crystal & symmetry & system & theory & remark & highest optical phonon frequency at Γ [cm-1] & measured \\
\hline
TiWAl2 & Pmmm & - & DFT (PBEsol) & without LO-TO splitting & 361 & - \\
alpha-aluminum(III) oxide & - & under biaxial strain of -3.6% in the (0001) plane & DFT (PBE) & without LO-TO splitting & 775 & unstrained Al2O3 (corundum, R-3c): highest zone-centre phonon = 751 cm⁻¹ (ceramic, Raman backscattering) \\
cinnabar HgTe & P3121 & at 1 GPa & PW91 & without LO-TO splitting & 159 & HgTe (zinc blende, F-43m): highest zone-centre phonon = 116 cm⁻¹ (film, 1.5 K, resonant Raman scattering) \\
orthorhombic zirconium dialuminide & Fddd, #70 & - & DFT (PBEsol) & without LO-TO splitting & 348 & - \\
tetragonal NiFeCo & I4mm, #107 & - & MEAM (force field) & without LO-TO splitting & 279 & - \\
cubic FePtNi6 & Fm-3m, #225 & - & DFT (PBE) & without LO-TO splitting & 280 & - \\
trigonal MgCu2Te3 & P3m1, #156 & - & PET-OMAD-S (machine-learned potential) & without LO-TO splitting & 285 & - \\
Ge9Si & I-4m2 & - & Tersoff (force field) & without LO-TO splitting & 432 & - \\
orthorhombic hafnium titanate & Pmc2_1, #26 & - & DFT (PBEsol) & without LO-TO splitting & 973 & - \\
MoSSe & - & freestanding sheet, +1% in-plane biaxial strain & DFT (PBEsol) & without LO-TO splitting & 424 & - \\
tetragonal niobium monoarsenide & I4_1md, #109 & - & PET-OMAD-S (machine-learned potential) & without LO-TO splitting & 271 & highest zone-centre phonon = 275 cm⁻¹ (body-centred tetragonal, non-centrosymmetric (C4v), single crystal, 300 K, Raman spectroscopy) \\
rhombohedral HgZnSTe & R3m, #160 & pressure: 4 GPa & DFT-LDA & without LO-TO splitting & 354 & - \\
BN & - & sheet & PBEsol+D3 & without LO-TO splitting & 1366 & - \\
Hf2GeO6 & P-3m1 & - & SevenNet-0 (machine-learned potential) & without LO-TO splitting & 596 & - \\
antiperovskite Na3OCl & - & under biaxial strain of +1% in the (001) plane & DFT-LDA & without LO-TO splitting & 457 & - \\
Pd2AuAg & C2/m & - & PET-OMat-S (machine-learned potential) & without LO-TO splitting & 188 & - \\
trigonal ScGa3Al2As6 & P3m1, #156 & - & DFT (PBEsol) & without LO-TO splitting & 366 & - \\
Ge3Si & P-3m1 & +0.8% uniaxial strain along [0001] & Tersoff (force field) & without LO-TO splitting & 427 & - \\
orthorhombic BaSrHfNbO6 & Pmmm, #47 & - & MACE-MPA-0 (machine-learned potential) & without LO-TO splitting & 669 & - \\
orthorhombic TaNbP2 & Imm2, #44 & - & DFT (PBE) & without LO-TO splitting & 395 & - \\
MgCdS2 & R3m & +3% biaxial strain in the (10-10) plane & DFT (PBEsol) & without LO-TO splitting & 315 & - \\
tetragonal BaSnZr2O6 & P4/mmm, #123 & - & MACE-MPA-0 (machine-learned potential) & without LO-TO splitting & 729 & - \\
Ta2AsP & P-6m2 & - & MACE-MPA-0 (machine-learned potential) & without LO-TO splitting & 264 & - \\
tetragonal tungsten silicide & - & - & revPBE & without LO-TO splitting & 445 & WSi2 (I4/mmm): highest zone-centre phonon = 450 cm⁻¹ (film, Raman scattering) \\